{"formula": "ZrNb2", "sg": "No. 194", "xc": "r2SCAN+D4", "calculated E_g [eV]": 0.0}
{"formula": "Sc3Hf3Os4Ir2", "sg": "No. 164", "xc": "r2SCAN", "calculated E_g [eV]": 0.0}
{"formula": "(OF2)(PF5)", "sg": "Pmn21", "xc": "r2SCAN+rVV10", "calculated E_g [eV]": 3.6}
{"formula": "GeSi2O6", "sg": "No. 145", "xc": "G0W0 with spin-orbit coupling", "calculated E_g [eV]": 8.4}
{"formula": "SrLaAuTe3", "sg": "Pnma", "xc": "HSE06", "calculated E_g [eV]": 1.4}
{"formula": "Rb12Th6P2Se17", "sg": "P1", "xc": "HSE06", "calculated E_g [eV]": 1.9}
{"formula": "RuPt5", "sg": "P4/mmm", "xc": "r2SCAN", "calculated E_g [eV]": 0.0}
{"formula": "GaSe", "sg": "P-6m2", "xc": "DD-RSH-CAM with spin-orbit coupling", "calculated E_g [eV]": 2.2, "measured": "band gap = 1.94 eV (band-edge photoluminescence peak)"}
{"formula": "Li2Sn2Te3", "sg": "No. 166", "xc": "r2SCANh", "calculated E_g [eV]": 1.2}
{"formula": "Rb2ZrAs2", "sg": "P42/mcm", "xc": "HSE06", "calculated E_g [eV]": 1.1}
{"formula": "KBaBiUO7", "sg": "No. 74", "xc": "HSE06", "calculated E_g [eV]": 2.7}
{"formula": "Cd4In6Sb12Te", "sg": "I-43m", "xc": "HSE06", "calculated E_g [eV]": 1.4}
{"formula": "Mg3Nb2O8", "sg": "No. 13", "xc": "PBE0", "calculated E_g [eV]": 5.7}
{"formula": "magnesium cobalt sulfide", "sg": "No. 227", "xc": "HSE06", "calculated E_g [eV]": 1.9}
{"formula": "Ba3Sr3Au4Al4O10", "sg": "No. 146", "xc": "r2SCAN", "calculated E_g [eV]": 2.0}
{"formula": "SrSi2O5", "sg": "No. 62", "xc": "HSE06", "calculated E_g [eV]": 6.6}